Computed values

At the revPBE level, the (100) surface plane of orthorhombic IrRhO4 (space group Cmmm, No. 65) (9.6 Å thick) shows a computed band gap of 0.00 eV.
At the PBE+D3(BJ) level, a two-dimensional structure of monoclinic SnVSe4 (space group C2/m, No. 12) (2 ML) shows a net magnetic moment μ of 0.14 μB per atom.
At the HSE06 hybrid DFT level, Bi_Sn in orthorhombic SnSiO4 (space group Cmmm, No. 65) (1 out of 4) shows a computed largest energy gap near the Fermi level of 1.719 eV and a computed energy of the lowest unoccupied state relative to the highest occupied state of 0.000 eV.
At the vdW-DF-cx level, rock-salt aluminium arsenide (remark: doubtful) shows a mean density of states in a window of roughly ±0.4 eV centred on E_F of 0.330 states/eV per atom.
At the DFT-LDA level, rock-salt hafnium(III) nitride shows a mean density of states in a window of roughly ±0.4 eV centred on E_F of 0.282 states/eV per atom.
At the DFT (PBEsol) level, V_K (q = 0) in bcc elemental potassium (32-atom simulation cell) shows a mean density of states in a window of roughly ±0.4 eV centred on E_F of 0.788 states/eV per atom.
At the PBE+D3(BJ) level, monoclinic Bi2Y2Se3Te3 (space group Cm, No. 8) shows an electron effective mass of 0.22 m_e.
At the DFT (PBE) level, the (11-20) surface of Al2AsSb (space group R3m) (10.5 Å film) shows an ionization potential (IP) of 4.97 eV.
According to DFT (PBEsol), Pb_In in monoclinic Ga2Al3InN6 (space group Cm, No. 8) (1 out of 4) (remark: doubtful) has a cell spin magnetic moment of 0.889 μB and a highest spin moment of any atom of 0.158 μB.
At the optB88-vdW level, bcc elemental iron shows a mean atomic volume of 11.3 Å^3/atom. As measured, Fe (Im-3m) has a volume of 11.76 Å³/atom (298 K, diffraction).
According to DFT (PBE), Hf2TaS5Se (space group P3m1) has a mean density of states in a window of roughly ±0.4 eV centred on E_F of 0.239 states/eV per atom.
At the DFT (PBE) level, TaNiSi2 (space group Pmn21) shows a mean atomic volume of 13.4 Å^3/atom.